Ca3SbP in Pm-3m
functional: AFQMC on the volume (with the RPA's size correction)
bulk modulus from auxiliary-field quantum Monte Carlo: 41.2 GPa
V0 (AFQMC): 30.95 Å3/atom
AFQMC volume correction: 0.8 %

Y2Te3 (diyttrium tritelluride) in Fddd
functional: r²SCAN
ρ: 5.26 g cm⁻³
formation energy with respect to competing phases: -97 meV per atom
E_coh: 4.71 eV atom⁻¹

Mg5CdO6 in C2/m
functional: r²SCAN
formation energy: -2.63 eV atom⁻¹

Li4CdO3 in Imm2
functional: r²SCAN
calculated electronic band gap: 2.37 eV

MnRh4 in I4/m
functional: r²SCAN
maximum atomic magnetic moment μ_max: 3.74 μ_B
μ_0M_s: 0.00 T
Fermi-level spin polarization magnitude: 0.00 %
E(lowest non-FM order) − E(FM): -97 meV per magnetic atom

hexagonal Mn3Ge in P63/mmc
functional: r²SCAN
net magnetization after relaxing the spin orientations: 0.00 T
EFM − E_min (minimum over collinear and non-collinear orders): 201 meV per magnetic atom

LaPt8PbB2 in P6/mmm
functional: r²SCAN
ρ: 16.01 g cm⁻³
formation energy with respect to competing phases: 86 meV per atom
E_coh: 5.90 eV atom⁻¹
DOS(EF): 0.46 per eV per atom

BaNiO2 in Cmcm
functional: AMSET (on r2SCAN+U's bands)
electron drift mobility in the PV cell: 2.8 cm²/Vs
μp in the cell: 2.0 cm²/Vs

Co2As (dicobalt arsenide) in Amm2
functional: r²SCAN
G: 71 GPa
elastic modulus: 186 GPa

Nb10C7 in C2/m
functional: r²SCAN
cell volume per atom: 13.0 Å3/atom

scheelite-type potassium tetraoxotechnetate(VII)
functional: r²SCAN
bulk modulus B: 25 GPa

Na2GeS3 in P2_1/c
functional: r2SCAN+rVV10
bulk modulus B: 23 GPa

Magnéli phase V5O9
functional: HSE06
K_HSE06: 193.2 GPa
shear modulus (HSE06): 95 GPa
E (HSE06): 246 GPa

BaCaTe4 in P4/nbm
functional: r²SCAN
bulk modulus B: 35 GPa

Li2CaSiO4 (lithium calcium orthosilicate) in I-42m
functional: r²SCAN
formation energy: -2.92 eV atom⁻¹

Dy6Mn23 in Fm-3m, (100) surface
functional: r²SCAN
surface energy: 1.49 J/m²

BaBi2O6 in P-31m
functional: r2SCAN+rVV10
ρ: 6.98 g cm⁻³
formation energy with respect to competing phases: 8 meV per atom
E_coh: 4.26 eV atom⁻¹

NaLuTi2O6 in Pmn2_1, (010) facet
functional: r²SCAN
ionization energy: 6.89 eV

Y3CuSnSe7 in P63
functional: HSE06
calculated lowest direct bandgap: 1.93 eV

Sc4FeAl3 in P4/mmm
functional: r²SCAN
ρ: 3.53 g cm⁻³
formation energy with respect to competing phases: 33 meV per atom
DOS(EF): 0.46 per eV per atom

Zn3BeTe4 in P-43m
functional: G0W0 with the Wannier-Mott model (from r2SCAN)
remark: with the binding by the Wannier-Mott model
calculated optical bandgap at the G0W0/BSE level: 3.12 eV
energy of the lowest-lying direct excitonic state at the G₀W₀+BSE level: 3.12 eV

tetragonal lanthanum orthovanadate in I4_1/amd
functional: r²SCAN
cell volume per atom: 15.2 Å3/atom
measured: LaVO4 (P21/c): volume 13.91 Å³/atom (diffraction)

SnSb2Te3 in P-3m1
functional: HSE06
calculated electronic band gap: 0.00 eV

Zr5Te4 in I4/m
functional: r²SCAN
formation energy: -0.96 eV atom⁻¹